HoMn2 (Fd-3m): theory against experiment

### Volume
| source | value | notes |
|---|---|---|
| r2SCAN | 19.65 Å³/atom | calculated |
| lab | 17.58 Å³/atom | diffraction |